## ordered GaTe$_{0.25}$Se$_{0.75}$ in P3m1, No. 156, Si dopant on a Ga site (site 1 of 4), 25% Si-doped
PBE+D3(BJ) results
calculated energy of the lowest unoccupied state relative to the highest occupied state: 0.000 eV

## hcp cobalt, (0001) facet, d$_{slab}$ = 6.0 Å
PBE results
surface energy: 2.15 J/m2
experimental value: Co (β (HCP), P63/mmc): mean surface energy 2.1 J/m²

## Fe2CoNiB4 in Pm, Al substituting for B (next to 2 B, 2 Co, 3 Fe and 2 Ni), 6.25% Al
LDA results
cell parameter a: 3.933 Å
b lattice parameter: 3.064 Å
cell parameter along the c axis: 5.135 Å
mean distance between the dopant and its 9 nearest neighbours: 2.195 Å
relative change in volume per atom: 3.472 %

## zinc-blende ZnS in F-43m, (110) surface, 11.6 Å film
HSE06@PBE results
VBM depth below vacuum: 6.87 eV
experimental value: ionisation energy 7.5 eV ((110) face, photoemission)

## D022 TaAl3 in I4/mmm, (100) surface, 9.7 Å film
rSCAN results
work function φ: 4.49 eV
experimental value: TaAl3 (phase not stated): work function 3 eV (1500 K, approximate)

## BaCu2As2 in I4/mmm, (101) surface, 3.9 Å film
PBEsol results
work function φ: 4.40 eV

## NaIO$_2$F$_2$ in Cmcm, No. 63, Hg dopant on a Na site, 1 out of 4
WC results
remark: doubtful: it includes the strain energy of another functional's geometry
energy of substitution: 4.57 eV

## WMo2VS8 in Imm2
r2SCAN+D3(BJ)-ATM results
density of states within about 0.4 eV of the Fermi energy: 0.220 states/eV per atom

## LiRh$_2$As in Fm$\bar{3}$m, No. 225, (110) facet, d$_{slab}$ = 10.3 Å
BLYP results
work function φ: 3.70 eV

## Ba$_2$TaSnO$_6$ in P4/mmm, No. 123
MACE-MPA-0 (machine-learned potential) results
Voigt–Reuss–Hill shear modulus: 71.52 GPa
modulus of elasticity (Hill average): 173.1 GPa
C$_{11}$: 222.8 GPa
C$_{12}$: 56.97 GPa
C$_{13}$: 46.64 GPa
C$_{33}$: 161.2 GPa

## Ag3In3Sn2 in P3m1, Pb substituting for In (next to 9 In and 3 Sn), 1 in 12
PET-OMat-S (machine-learned potential) results
energy of substitution: 0.03 eV

## In$_4$Al$_2$N$_5$P in Cm, No. 8, Zn dopant on an Al site (site 2 of 2), 1 out of 4
LDA results
remark: doubtful
density of states within about 0.4 eV of the Fermi energy: 0.044 states/eV per atom

## chalcopyrite copper indium diselenide in I$\bar{4}$2d, No. 122, (110) facet, d$_{slab}$ = 4.1 Å
MACE-MPA-0 (machine-learned potential) results
surface energy: 0.32 J/m2

## ZrTiWSi6 in P2, neutral Si vacancy (next to 9 Si, 1 Ti, 1 W and 3 Zr), 36-atom cell
PBEsol results
density of states within about 0.4 eV of the Fermi energy: 0.368 states/eV per atom

## NiAs-type chromium monotelluride, (11$\bar{2}$0) facet, d$_{slab}$ = 8.3 Å
PBE results
nearest-neighbor distance averaged over all atoms: 2.760 Å
separation of the film's two opposite outermost atomic planes: 6.516 Å
minimum atomic pair distance r$_{min}$: 2.733 Å

## indium(III) arsenide, film with its surfaces parallel to the (110) planes, slab thickness of about 11 Å
HSE06 results
calculated smallest valence-to-conduction band gap at the same k-point: 1.292 eV

## AlIn$_3$P$_2$AsSb in Pm, No. 6
r2SCAN results
V/N: 27.2 Å³ per atom

## Ni12AlGaSi2 in #139
PET-OMat-S (machine-learned potential) results
speed of sound (shear waves, polycrystal): 3.365 km s⁻¹
Debye temperature from elastic wave velocities: 503.3 K

## PbBr2 in P63mc, sheet, 2 layers
r2SCAN results
VBM depth below vacuum: 7.24 eV

## MnCu in R$\bar{3}$m, No. 166, (10$\bar{1}$0) facet, d$_{slab}$ = 4.2 Å
PBEsol results
remark: doubtful
work function φ: 4.72 eV

## HfTaO4 in P4/mmm
PBEsol results
density of states within about 0.2 eV of the Fermi energy: 0.707 states/eV per atom

## Sn$_2$GeSiO$_8$ in C2, No. 5, neutral Li in an interstitial position, 24-atom supercell
r2SCAN results
largest atomic shift in the host crystal: 0.237 Å

## ordered Ge$_{0.5}$Si$_{0.5}$P in Cm, No. 8, (010) facet, d$_{slab}$ = 8.6 Å
LDA results
density of states within about 0.2 eV of the Fermi energy: 0.249 states/eV per atom

## CoPdNi in P3m1, No. 156
RPBE results
calculated energy gap: 0.00 eV